Computed values

GGA-PBEsol run on Li₂CdTe₂ in No. 11, P = 0.5 GPa finished: mean atomic volume = 25.4 Å³/atom
GFN1-xTB (tight binding) run on ordered Ge₀.₈₇₅Si₀.₁₂₅ in No. 115, uniaxially strained by +2% along [100] finished: mean atomic volume = 24.3 Å³/atom
CHGNet 0.3.0 (machine-learned potential) run on RbCNS in No. 57 finished: mean atomic volume = 25.2 Å³/atom
HSE06 run on Y₂Sc₂BiS₃ in No. 65 finished: mean atomic volume = 21.7 Å³/atom
SCAN+rVV10 run on TiPt₃Se₆Te₂ in No. 156 finished: mean atomic volume = 22.5 Å³/atom
rev-vdW-DF2 run on Hf₂VS₆ in No. 148, P = 2 GPa finished: mean atomic volume = 19.3 Å³/atom
LDA run on Mo₃Rh in No. 223 finished: mean atomic volume = 14.7 Å³/atom
r²SCAN run on Ba₂RhPdSn₄ in No. 38 finished: mean atomic volume = 27.3 Å³/atom
r²SCAN run on Pd8CuAgIn6 in I4/mmm finished: mean atomic volume = 16.8 Å³/atom
PET-MAD-S 1.6 (machine-learned potential) run on Mg3P2O8 in Cmce, -1% biaxial strain in the (001) plane finished: mean atomic volume = 9.7 Å³/atom; vs lab value: unstrained Mg3P2O8 (P21/c): volume 10.99 Å³/atom (diffraction)
HSE06 run on LaY₃Ag₂ in No. 123, uniaxially strained by +2.4% along [110] finished: mean atomic volume = 28.6 Å³/atom
HISS run on beta-ZrSi in Cmcm finished: mean atomic volume = 17.3 Å³/atom; vs lab value: volume 17.49 Å³/atom (diffraction)